How well do first-principles methods describe EuMg3SiN4 (I41/a)?

### Volume
| source | value | notes |
|---|---|---|
| r2SCAN meta-GGA | 12.41 Å³/atom | calculated |
| experiment | 12.47 Å³/atom | 293 K, diffraction |